With PBEsol, we obtain for AlF₆NaRb₂ (P3̄m1) a formation energy of -3.1 eV per atom.
With r²SCAN+D3(BJ)-ATM+SOC, we obtain for Al₂C₂HfTi₃ (P3m1) a formation energy of -0.8 eV per atom.
Calculations on Y2CoRu3P4 (C222) (+2% biaxial strain in the (001) plane) with PET-OMat-S (machine-learned potential) yield a lowest optical phonon at the zone centre (negative if imaginary) of 86.77 cm⁻¹.
Calculations on AlMoTi₂ (P4/mmm) with PET-OMat-S (machine-learned potential) yield a lowest optical phonon at the zone centre (negative if imaginary) of 164.3 cm⁻¹.
Calculations on Hf₂OTi₂ (P4/mmm) with MACE-MPA-0 (machine-learned potential) yield a volume of 16 Å³ per atom.
Calculations on Fe5Ni3 (R32) with r2SCAN yield a density of 8.114 g/cm³, a mean distance to the nearest neighbour of 2.321 Å, a lattice constant a of 6.400 Å, a lattice constant c of 7.882 Å and a mean distance from the Ni site to its 14 nearest neighbours of 2.633 Å.
Calculations on InGa5P3Sb3 (P3m1) (at 2 GPa) with PBEsol yield a calculated band gap of 0.0 eV.
Calculations on AlNbRu₂ (Fm3̄m) (+1% (001) biaxial strain) with HSE06 yield a volume of 15 Å³ per atom. In the lab, unstrained AlNbRu2 (Fm-3m) shows a volume of 14.43 Å³/atom (diffraction).
With PBEsol, we obtain for CuPdScY (Amm2) a Poisson's ratio (Hill average) of 0.363, a longitudinal speed of sound in a polycrystal of 4.398 km/s, a transverse speed of sound in a polycrystal of 2.040 km/s and an elastic Debye temperature of 254.3 K.
With PET-OMAD-S (machine-learned potential), we obtain for Mg3CdO4 (P3m1) a volume of 13 Å³ per atom.
With HISS, we obtain for Ir₅Tl (Cmmm) (at the lattice parameters of Pt₅Tl) a density of states within about 0.2 eV of the Fermi level of 0.572 states/eV per atom.
With r²SCAN+rVV10, we obtain for MoSe₂Te₂W (P3m1) a density of 8.308 g/cm³, a mean distance to the nearest neighbour of 2.600 Å, a lattice constant a of 3.419 Å, a lattice constant c of 13.68 Å and a mean distance from the Mo site to its 6 nearest neighbours of 2.626 Å.